HfRh4Al3 (R-3m), (0001) surface, ending in Al over Rh, Al, Rh and Hf by r2SCAN -> E_vac − E_F 4.7 eV
tetragonal GdZnSn2 (001) (P4/nmm), Gd-terminated, with Sn beneath by r2SCAN -> E_vac − E_F 2.8 eV
B2 YIn (111) (Pm-3m), terminated by a half layer of In, with Y beneath by r2SCAN -> E_vac − E_F 3.7 eV
orthorhombic Sr3In5 (010) (Cmcm), terminated by 2 Sr, with 2 In beneath by r2SCAN -> E_vac − E_F 2.8 eV
SrPd2As2 (I4/mmm), (101) surface, ending in As over Pd by r2SCAN -> E_vac − E_F 4.6 eV
orthorhombic ScNbIr2Sb2 (001) (Pmn21), terminated by a half layer of Ir, with Ir and NbSb beneath by r2SCAN -> E_vac − E_F 3.9 eV
rock-salt NbC (Fm-3m), (111) surface, ending in half a plane of Nb over C by r2SCAN -> E_vac − E_F 3.2 eV; vs experimental value: NbC (Fm-3m): work function 4.02 eV (298 K)
hexagonal UCuGa (10-10) (P63/mmc), CuGa-terminated, with 2 U beneath by r2SCAN -> E_vac − E_F 4.7 eV
La2CP (P1), (100) surface, ending in P over La and La by r2SCAN -> E_vac − E_F 3.0 eV
HoRh (Pm-3m), (111) surface, ending in half a plane of Rh over Ho by r2SCAN -> E_vac − E_F 3.3 eV
orthorhombic V (210) (Pmma), V-terminated, with V beneath by r2SCAN -> E_vac − E_F 4.8 eV; vs experimental value: V (Im-3m): work function 4.3 eV
Ba3In4Sn4 (Immm), (121) surface, ending in In over Sn by r2SCAN -> E_vac − E_F 3.5 eV
cubic LaTiO3 (210), terminated by O (out of TiO2), with LaO beneath by r2SCAN -> E_vac − E_F 2.5 eV
monoclinic NbCo2B (001) (P21/c), Nb-terminated, with B beneath by r2SCAN -> E_vac − E_F 3.6 eV
tetragonal CaCu2Ge2 (001) (I4/mmm), Ca-terminated, with Ge beneath by r2SCAN -> E_vac − E_F 2.7 eV
hexagonal Zr3C2S (0001) (P63/mmc), terminated by a half layer of S, with Zr beneath by r2SCAN -> E_vac − E_F 5.0 eV
cubic Sc6Sn2O (110) (Fm-3m), Sc2Sn2O-terminated, with 4 Sc beneath by r2SCAN -> E_vac − E_F 3.4 eV
V2W5 (C2/m), (112) surface, ending in V2W5 over V2W5 by r2SCAN -> E_vac − E_F 4.8 eV
Zr9Mo4O3 (P63/mmc), (11-20) surface, ending in half a plane of Zr over Mo by r2SCAN -> E_vac − E_F 3.3 eV
tetragonal Nb9Ni4Ge (101) (I4/mcm), terminated by a half layer of Nb, with a half layer of Ni, 2 Nb, Ni, Nb, Nb, NbGe, Nb, Nb, Ni, 2 Nb, 2 Ni, 2 Nb and Ni beneath by r2SCAN -> E_vac − E_F 4.0 eV
ZrTaC2 (R-3m), (10-11) surface, ending in Zr over C by r2SCAN -> E_vac − E_F 3.0 eV
tetragonal Y2Au2In (100) (P4/mbm), In-terminated, with Au beneath by r2SCAN -> E_vac − E_F 4.3 eV
C15 TaV2 (311) (Fd-3m), terminated by a half layer of V, with Ta beneath by r2SCAN -> E_vac − E_F 4.0 eV
hexagonal YbZnIn (0001) (P63/mmc), terminated by a half layer of Yb, with ZnIn beneath by r2SCAN -> E_vac − E_F 2.6 eV